| Crystal | Space group | Method | Result | experimental value |
|---|---|---|---|---|
| tetragonal CsLa2Br4Cl | I4/mcm | DFT (r2SCAN) | ε∞ (r2SCAN) 10.19 | - |
| tetragonal Na3ZnAlS4 | I4_1cd | r²SCANh | calculated minimum direct band gap 4.03 eV; calculated density 2.51 g/cc; E_compound − E_competing phases -4 meV per atom | - |
| hexagonal HfPtBe | P6_3/mmc | DFT (r2SCAN) | calculated density 13.85 g/cc; E_compound − E_competing phases 99 meV per atom; E_coh per atom 6.10 eV atom⁻¹; Fermi-level density of states 0.52 per eV per atom | - |
| orthorhombic ferric niobate (FeNbO4) | Pnc2 | hybrid DFT (HSE06) | calculated energy gap 3.63 eV | FeNbO4 (phase not stated): optical gap = 2.05 eV (indirect, photoelectrolysis quantum efficiency) |
| monoclinic barium tellurite (BaTeO3) | P2_1/m | DFT (r2SCAN) | E_form -2.10 eV atom⁻¹ | - |
| tetragonal Ti4Mn4H | P4/mmm | DFT (r2SCAN) | magnetic moment 0.53 Bohr magnetons per atom | - |
| tetragonal Y3Bi4O8Cl5 | P4mm | DFT (r2SCAN) | calculated density 6.59 g/cc; E_compound − E_competing phases 47 meV per atom; E_coh per atom 4.84 eV atom⁻¹ | - |
| rhombohedral CsRuBr6 | R-3m | r²SCAN+rVV10 | E_form -0.73 eV atom⁻¹ | - |
| rhombohedral Ba2NCl | R-3m | DFT (r2SCAN) | magnetic moment 0.00 Bohr magnetons per atom | - |
| C40 niobium disilicide | - | DFT (r2SCAN) | magnetic moment 0.00 Bohr magnetons per atom | - |
| trigonal K2Li4UO6 | P-3m1 | hybrid DFT (HSE06) | calculated minimum direct band gap 4.20 eV | - |
| cubic Li2MgAg | Fm-3m | DFT-PBE | E_form -0.16 eV atom⁻¹ | - |
| Lu2Bi2O5Br2 | P-4m2 | r²SCANh | magnetic moment 0.00 Bohr magnetons per atom | - |
| tetragonal ordered Rb0.5Na0.5InTe2 | P4/mcc | DFT (r2SCAN) | calculated density 5.11 g/cc; E_compound − E_competing phases 9 meV per atom; E_coh per atom 2.78 eV atom⁻¹ | - |
| tetragonal RbCd4As3 | P4/mmm | hybrid DFT (HSE06) | calculated minimum direct band gap 0.62 eV | - |
| hexagonal ordered KW1.5Mo1.5S3 | P-6 | hybrid DFT (HSE06) | calculated minimum direct band gap 0.67 eV | - |
| hexagonal ScNiSi | P-62m | DFT (r2SCAN) | magnetic moment 0.00 Bohr magnetons per atom | - |
| rhombohedral zinc iron oxide (ZnFe2O4) | R3m | DFT (r2SCAN) | V/N 10.6 Å3/atom | ZnFe2O4 (Fd-3m): volume = 10.74 Å³/atom (diffraction) |
| hexagonal VZn2 | P6/mmm | DFT-PBE | magnetic moment 0.00 Bohr magnetons per atom | - |
| hexagonal Pd2As | P6_3/mmc | DFT (r2SCAN) | calculated density 10.24 g/cc; E_compound − E_competing phases 151 meV per atom; E_coh per atom 3.91 eV atom⁻¹; Fermi-level density of states 0.55 per eV per atom | Pd2As (palladoarsenide, P2/m): density = 10.54 g/cm³ (X-ray density) |
| cubic MgCoRuSn | F-43m | DFT (r2SCAN) | highest magnetic moment on any atom 1.26 Bohr magnetons; μ_0M_s 0.00 T; modulus of the electron spin polarization P(EF) 0.0 %; energy advantage of parallel spin alignment over the best alternative arrangement -124.5 meV per magnetic atom | - |
| tetragonal ordered Mg0.2Cd0.8Te0.2Se0.8 | I-4m2 | DFT (r2SCAN) | E_form -0.86 eV atom⁻¹ | - |
| monoclinic chromium phosphorus tetrasulfide (CrPS4) | C2/m | r²SCAN linear response | spin-wave bandwidth (linear response) 43 meV; Curie-Weiss temperature from linear response 114 K; magnon velocity from linear response 1.4 km s⁻¹ | - |
| K2Pt3S4 | R-3m | hybrid DFT (HSE06) | V/N 26.0 Å3/atom | - |